formula & space group & case & lab value & functional & remark & result \\
\hline
SrTaSe₃ & #194 & (112̄0) facet & - & r2SCAN+rVV10 & perhaps lowered by a distortion & surface energy 0.36 J/m2 \\
boron subphosphide (B₆P) & #166 & - & bulk modulus 192 GPa (rhombohedral, alpha-boron related, powder, 300 K, synchrotron X-ray diffraction in diamond anvil cell) & DFT-r2SCAN & - & bulk modulus 207 GPa \\
ZrWN2 & Pnma & - & - & DFT-r2SCAN & - & calculated band gap 0.00 eV \\
CuInSeS & #24 & (102) facet & - & r2SCAN+rVV10 & - & surface energy 0.64 J/m2 \\
BaAs₂P & #12 & - & - & r2SCAN+rVV10 & - & density 5.01 g/cm³; energy above competing phases 23 meV/atom; cohesive energy 3.76 eV/atom; states at Fermi level 0.03 per eV per atom \\
L21 ErCu₂In & - & - & - & DFT-r2SCAN & - & formation energy -0.38 eV/atom \\
FeB-type YPt & Pnma & (210) surface & - & r2SCAN+rVV10 & - & surface energy 1.37 J/m2 \\
TaReSi & #62 & - & - & r2SCAN+rVV10 & - & density 14.55 g/cm³; energy above competing phases 101 meV/atom; cohesive energy 7.50 eV/atom; states at Fermi level 0.52 per eV per atom \\
double perovskite Ca₂AlTaO₆ & - & - & - & DFT-r2SCAN & - & volume 11.1 Å³/atom \\
ordered Hg₀.₂Cd₀.₈Te & #160 & S at an interstitial site (Sᵢ) & - & r2SCAN+rVV10 & - & binding energy of one added S atom -0.92 eV; volume that one added S atom takes up 13.7 Å³; change of the cell's net moment with one S atom added 0.00 μB \\
BaMg2O3 & Cmc21 & (110) surface & - & the study of adsorption in HSE06+D4 (starting from r2SCAN's structures) & at this coverage & adsorption energy of H by HSE06+D4 0.284 eV \\
HfNi₆Si₄ & #166 & (0001) facet & - & DFT-r2SCAN & - & adsorption energy of whole NH3 in r2SCAN -0.43 eV \\
MoSI & #216 & - & - & DFT-HSE06 & - & calculated least direct gap 1.89 eV; calculated band gap with spin-orbit coupling 1.66 eV \\
Hf₂ZrC₂ & #12 & (101̄) facet & - & DFT-r2SCAN & on (10−1), N next to Hf, H to C and Hf & barrier to splitting adsorbed NH3 in r2SCAN 0.73 eV; transition-state energy for splitting NH3 in r2SCAN -0.386 eV \\
TmPt₃Si₂ & #12 & (113̄) facet & - & RPBE & - & adsorption energy of H by RPBE -0.46 eV \\
cerium(IV) germanate (CeGeO₄) & #141 & (100) facet & - & DFT-r2SCAN & - & surface energy 0.73 J/m2 \\
Co2ZrSn & P4/mmm & - & Co2ZrSn (Heusler, Fm-3m): saturation moment per atom 0.453 μB & DFT-r2SCAN & - & magnetic moment 0.00 μB/atom \\
orthorhombic inverse perovskite Ca₃GeO & #62 & - & - & G0W0 from r2SCAN, before the exciton & - & calculated band gap by G0W0, before the exciton 0.94 eV \\
rock-salt magnesium monoxide & - & - & band gap 7.77 eV (reflectance) & DFT-HSE06 & - & calculated least direct gap 6.68 eV \\
orthorhombic tungsten(IV) telluride & - & - & - & r2SCAN+rVV10 & - & magnetic moment 0.00 μB/atom \\
double perovskite NaLa₂TaO₆ & - & (011) facet & - & DFT-r2SCAN & - & adsorption energy of NH3 on a metal or metalloid ion -0.84 eV \\
PbFCl-type calcium chlorofluoride & - & - & - & DFT-HSE06 & - & calculated least direct gap 7.26 eV \\
Fe₇Co₄Ga & #65 & - & - & DFT-r2SCAN & - & density 8.35 g/cm³; energy above competing phases 23 meV/atom; cohesive energy 4.70 eV/atom; states at Fermi level 0.35 per eV per atom \\
Mg₁₄CdSn & #187 & - & - & DFT-r2SCAN & - & elongation of the equilibrium shape 1; flatness of the equilibrium shape 1.16; share of the equilibrium shape on its main form of face 43 %; mean surface energy of the equilibrium shape 0.62 J/m²; formation energy of a 5 nm particle 0.078 eV per atom; sphericity of the equilibrium shape 0.92 \\
ZrTi₂C₂ & #166 & - & - & DFT (LDA) & - & formation energy -0.74 eV/atom \\
Zr9O2N4 & C2/m & - & - & DFT-PBEsol & - & density 7.10 g/cm³; energy above competing phases 35 meV/atom; states at Fermi level 0.46 per eV per atom \\
HfCu₂ & #139 & - & - & DFT-r2SCAN & - & density 11.39 g/cm³; energy above competing phases 60 meV/atom; cohesive energy 4.84 eV/atom; states at Fermi level 0.43 per eV per atom \\
MgZrNi₄ & #216 & - & - & DFT-r2SCAN & - & volume 13.1 Å³/atom \\
BiPdSe & P213 & - & - & r2SCAN+rVV10 & - & volume 22.6 Å³/atom \\
ordered Mg₀.₂₅Cd₀.₂₅Zn₀.₅Se & #121 & Pd at an interstitial site (Pdᵢ) & - & r2SCAN+rVV10 & - & binding energy of one added Pd atom -1.22 eV; volume that one added Pd atom takes up 6.6 Å³; change of the cell's net moment with one Pd atom added 0.00 μB \\
Ba₂OTe & #129 & - & - & DFT-r2SCAN & - & formation energy -2.49 eV/atom \\
HfSn₂O₆ & #60 & - & - & DFT-r2SCAN & - & magnetic moment 0.00 μB/atom \\